First-principles data

DFT (r2SCAN) gives 10H-ZnS [P63mc] (-2.4% biaxial strain in the (0001) plane, other dimensions held) an average nearest-neighbor distance of 2.295 Å, a smallest first-neighbour distance of sulfur of 2.294 Å and a maximum distance from S to its first-shell neighbors of 2.307 Å.
PBEsol+D3(BJ) predicts that CsRbAu2Cl2F4 [Cm] (remark: doubtful) has a harmonic mean of the directional hole effective masses of 2.437 m_0.
MACE-MPA-0 (machine-learned potential) gives rhombohedral AlPtSr2 [R3m] a formation energy of -0.66 eV per atom.
PET-OMat-S (machine-learned potential) gives tetragonal CuPt2Pd [P4/mmm] a highest zone-center phonon frequency of the computed cell of 233.0 cm⁻¹ and a mixing enthalpy with respect to Pm-3m Pd3Cu and Pm-3m Pt3Cu of -0.486 meV per atom.
DFT-PBEsol predicts that orthorhombic AlGaZr [Pmma] (remark: doubtful: it relaxed to a cell whose proportions differ from the given one's by over 8%) has a wavenumber of the lowest-lying optical phonon at the Brillouin zone centre (negative if imaginary) of 63.72 cm⁻¹.
PET-MAD-S 1.6 (machine-learned potential) predicts that tetragonal Zr3SiO8 [I-42m] has a V/N of 10.8 Å3/atom.
hybrid DFT (HSE06) gives rhombohedral GaHf2C [R-3m] a computed VBM–CBM gap of 0.00 eV.
DFT (r2SCAN) gives Pt2Si [I4/mmm] (+3.6% shear strain between [110] and [001]) a mean density of states in a window of roughly ±0.2 eV centred on E_F of 0.235 states/eV per atom, a mean Fermi velocity ⟨v_F⟩ of 11.06 10⁵ m/s, a strain energy per atom of 3.778 meV per atom and a shearing stress (τ) of 2.160 GPa.
DFT (r2SCAN) gives monoclinic WVZr4N6 [C2/m] (remark: not the ground state) a mean V–neighbor distance (6 nearest neighbors) of 2.217 Å and a mean W–neighbor distance (6 nearest neighbors) of 2.264 Å.
hybrid DFT (HSE06) predicts that rhombohedral TiAg3LiSe3S [R3m] has a computed VBM–CBM gap of 2.16 eV.
hybrid DFT (HSE06) gives rhombohedral AgCuBa2 [R3m] a computed VBM–CBM gap of 0.00 eV.
r2SCAN+rVV10 gives Hf3TiSe5Te3 [P3m1] a length of lattice vector a of 3.773 Å, a unit-cell parameter c of 25.69 Å, a D_calc of 7.133 g cm⁻³ and an average nearest-neighbor distance of 2.710 Å.
r2SCAN+D3(BJ) predicts that rhombohedral H3SBr [R3m] (+1.5% strain applied along the [1-100] axis) (remark: doubtful: it relaxed to a cell whose proportions differ from the given one's by over 8%) has a strain energy per atom of 0.249 meV per atom and a stress along the uniaxial loading direction (positive for tension) of 0.360 GPa.
r2SCAN+D3(BJ) predicts that monoclinic LuBrI2 [P2_1/m] ((010) plane strained biaxially by -1.5%) has a computed minimum direct band gap of 2.977 eV.
DFT-PBEsol gives LaN [P63/mmc] (on the lattice of YN) a mean density of states in a window of roughly ±0.2 eV centred on E_F of 0.281 states/eV per atom and a mean Fermi velocity ⟨v_F⟩ of 3.862 10⁵ m/s.
r2SCAN+rVV10 gives orthorhombic AlYSc4N6 [Amm2] a computed minimum direct band gap of 0.734 eV.
DFT-PBEsol predicts that orthorhombic Al5As3Sb2 [Imm2] (remark: without LO-TO splitting) has a highest phonon wavenumber at q = 0 (without LO–TO splitting) of 351 cm⁻¹.
HSE06+D3 predicts that trigonal RuHfI6 [P-31m] has a computed VBM–CBM gap of 2.37 eV.
HSEsol predicts that monoclinic tungsten diphosphide [C2/m] (-1.5% strain applied along the [100] axis) has a computed VBM–CBM gap of 0.00 eV. Experiment gives unstrained WP2 (Cmc21) a band gap of 0 eV (a metal, no gap).
hybrid DFT (HSE06) gives ScZrRhCu [F-43m] (at 6 GPa) a computed VBM–CBM gap of 0.00 eV.
DFT (r2SCAN) predicts that tetragonal Ca4GeS5 [I4] has a formation energy of -2.01 eV per atom.
DFT (r2SCAN) predicts that CrB-type yttrium monosilicide (-0.8% strain applied along the [100] axis) has a wavenumber of the lowest-lying optical phonon at the Brillouin zone centre (negative if imaginary) of 154.2 cm⁻¹.
DFT (r2SCAN) predicts that tetragonal scheelite BiVO4 [I41/a] (+1% biaxial strain in the (001) plane) has a strain energy per atom of 1.780 meV per atom and an average of the two in-plane principal stresses (tension taken as positive) of 2.213 GPa.
hybrid DFT (HSE06) predicts that monoclinic W2TaN3 [Cm] (remark: doubtful: it includes the strain energy of another functional's geometry) has a formation energy of -0.44 eV per atom.
DFT-PBEsol predicts that rhombohedral LuLaPS [R3m] has a bulk modulus B of 91 GPa.
SCAN predicts that rhombohedral GaAu2Ba [R-3m] has a mean density of states in a window of roughly ±0.2 eV centred on E_F of 0.376 states/eV per atom and a mean Fermi velocity ⟨v_F⟩ of 8.152 10⁵ m/s.
DFT-PBEsol gives tetragonal GaInRbCsO4 [I-4] a static dielectric constant of 11.9.
BEEF-vdW gives rhombohedral CuSn [R-3m] a mean density of states in a window of roughly ±0.2 eV centred on E_F of 0.385 states/eV per atom and a structural energy difference relative to the P63/mmc form of 134.7 meV per atom.
DFT (r2SCAN) gives rhombohedral RhZnF6 [R-3] a wavenumber of the lowest-lying optical phonon at the Brillouin zone centre (negative if imaginary) of 137.0 cm⁻¹.
DFT (r2SCAN) gives hexagonal AgPt [P-6m2] a V/N of 16.1 Å3/atom.
DFT (r2SCAN) predicts that triclinic V5NbHf2S12 [P1] ((001) plane strained biaxially by +3.6%) has a wavenumber of the lowest-lying optical phonon at the Brillouin zone centre (negative if imaginary) of 63.35 cm⁻¹.
DFT (r2SCAN) gives cubic SnCoMn2 [F-43m] (-2.4% strain applied along the [111] axis) a magnetization M of 2.25 Bohr magnetons per atom. Measurements on unstrained SnCoMn2 (F-43m) find a saturation moment per atom of 0.745 μB (polycrystal, 5 K, SQUID).